Simulation summary

r2SCAN+D3(BJ)-ATM run on ScAlPAs [R3m, #160], (112̄0) biaxial strain, ε = -1% finished: volume per atom = 24 Å³ per atom
PBEsol run on HfNbCSn [P-6m2] finished: volume per atom = 16 Å³ per atom
r²SCAN run on BaScLiSSe₂ [Cmcm, #63] finished: volume per atom = 24 Å³ per atom
MACE-MPA-0 (machine-learned potential) run on tetragonal AGS, under uniaxial strain of -1.2% in the [110] direction finished: volume per atom = 22 Å³ per atom [experiment: unstrained AgGaS2 (I-42d): volume 21.30 Å³/atom (diffraction)]